monoclinic CoSb2, +1% (001) biaxial strain
functional: DFT-PBEsol
lattice parameter a: 6.503 Å
length of lattice vector b: 6.385 Å
c lattice constant: 6.472 Å
theoretical density: 8.451 g cm⁻³
average nearest-neighbour interatomic distance: 2.513 Å
shortest Co–neighbor distance in the first coordination shell: 2.484 Å
experiment: CoSb2 (P21/c): a = 6.508, b = 6.388, c = 6.543 Å (powder, on the paper's own axes); unstrained CoSb2 (P21/c): density 8.34 g/cm³ (300 K)

MgZn3O4 (Amm2)
functional: DFT-PBEsol
lattice parameter a: 3.264 Å
length of lattice vector b: 7.797 Å
c lattice constant: 7.791 Å
theoretical density: 4.765 g cm⁻³
average nearest-neighbour interatomic distance: 1.944 Å
shortest Zn–neighbor distance in the first coordination shell: 1.940 Å

AgCu2Al (R-3m)
functional: DFT-PBE
lattice parameter a: 4.295 Å
c lattice constant: 21.13 Å
theoretical density: 7.732 g cm⁻³
average nearest-neighbour interatomic distance: 2.553 Å
shortest Al–neighbor distance in the first coordination shell: 2.598 Å
d_max from Al to its first coordination shell: 2.928 Å

GaAlO3 (Pmn21), +0.5% (001) biaxial strain
functional: DFT-PBEsol
lattice parameter a: 3.076 Å
length of lattice vector b: 4.712 Å
c lattice constant: 9.873 Å
theoretical density: 3.358 g cm⁻³
average nearest-neighbour interatomic distance: 1.744 Å
shortest Al–neighbor distance in the first coordination shell: 1.682 Å

SnSi5C6 (R3), +1.6% (0001) biaxial strain
functional: DFT-PBEsol
lattice parameter a: 5.553 Å
c lattice constant: 15.47 Å
theoretical density: 3.993 g cm⁻³
average nearest-neighbour interatomic distance: 1.921 Å
shortest Sn–neighbor distance in the first coordination shell: 2.118 Å
d_max from Sn to its first coordination shell: 2.140 Å

WCr2Si6 (C222), -1% biaxial strain in the (001) plane
functional: DFT-PBEsol
lattice parameter a: 4.428 Å
length of lattice vector b: 7.622 Å
c lattice constant: 6.442 Å
theoretical density: 6.970 g cm⁻³
average nearest-neighbour interatomic distance: 2.465 Å
shortest W–neighbor distance in the first coordination shell: 2.540 Å

InAg7O4 (C2/m), +2.25% (001) biaxial strain
functional: DFT-PBEsol
lattice parameter a: 7.436 Å
length of lattice vector b: 6.395 Å
c lattice constant: 9.200 Å
theoretical density: 7.290 g cm⁻³
average nearest-neighbour interatomic distance: 2.081 Å
shortest O–neighbor distance in the first coordination shell: 2.057 Å

ZnGa2Se4 (Ama2)
functional: DFT-PBEsol
lattice parameter a: 7.781 Å
length of lattice vector b: 7.770 Å
c lattice constant: 10.89 Å
theoretical density: 5.251 g cm⁻³
average nearest-neighbour interatomic distance: 2.405 Å
shortest Se–neighbor distance in the first coordination shell: 2.366 Å
experiment: ZnGa2Se4 (defect chalcopyrite, I-4): density 5.21 g/cm³ (structure uncertain)

NbMo2S3Se3, two-dimensional crystal
functional: DFT-PBE
lattice parameter a: 3.322 Å
length of lattice vector b: 17.20 Å
average nearest-neighbour interatomic distance: 2.462 Å
out-of-plane distance between the outermost atoms: 3.491 Å
shortest S–neighbor distance in the first coordination shell: 2.399 Å
d_max from S to its first coordination shell: 2.467 Å

Sr2HfTiO6 (I4/m), +3% (001) biaxial strain
functional: DFT-PBEsol
lattice parameter a: 5.768 Å
c lattice constant: 7.912 Å
theoretical density: 6.277 g cm⁻³
average nearest-neighbour interatomic distance: 2.118 Å
shortest O–neighbor distance in the first coordination shell: 1.919 Å
d_max from O to its first coordination shell: 2.096 Å

ZrRuN2 (R-3m), -1% biaxial strain in the (0001) plane
functional: DFT-PBE
lattice parameter a: 3.285 Å
c lattice constant: 13.57 Å
theoretical density: 8.657 g cm⁻³
average nearest-neighbour interatomic distance: 2.187 Å
shortest N–neighbor distance in the first coordination shell: 2.165 Å
d_max from N to its first coordination shell: 2.253 Å

SrCaTi2O6 (I-42m), at p = 2 GPa
functional: DFT-PBEsol
lattice parameter a: 5.378 Å
c lattice constant: 7.778 Å
theoretical density: 4.716 g cm⁻³
average nearest-neighbour interatomic distance: 2.047 Å
shortest O–neighbor distance in the first coordination shell: 1.939 Å
d_max from O to its first coordination shell: 1.944 Å